DFT results

Calculations on Pd2CuSn (space group P-6m2) with PET-MAD-S 1.6 (machine-learned potential) yield a cell volume per atom of 18.0 A^3/atom.

With LDA, we obtain for CaMgFeH6 (space group F-43m) (+0.75% biaxial strain in the (110) plane) a cell volume per atom of 8.0 A^3/atom.

Calculations on FeB-type manganese monoboride with PET-OMat-S (machine-learned potential) yield a cell volume per atom of 8.4 A^3/atom. When it is measured, the volume is 8.58 Å³/atom (diffraction).

Calculations on C$_{5}$GeSi$_{2}$ (space group No. 8) (-1% uniaxial strain along [100]) with MACE-MPA-0 (machine-learned potential) yield a cell volume per atom of 9.6 A^3/atom.

Calculations on SnGe3SSe3 (space group Pm) (-1.5% uniaxial strain along [001]) with rev-vdW-DF2 yield a cell volume per atom of 23.6 A^3/atom.

With PBE, we obtain for B2 CoFe a cell volume per atom of 11.5 A^3/atom. As measured, CoFe (Pm-3m) has a volume of 11.66 Å³/atom (diffraction).

Calculations on GaLu$_{2}$O$_{6}$Sc (space group No. 187) with LDA yield a cell volume per atom of 12.1 A^3/atom.

With MACE-MPA-0 (machine-learned potential), we obtain for CsLiO$_{6}$Ta$_{2}$ (space group No. 38) a cell volume per atom of 13.7 A^3/atom.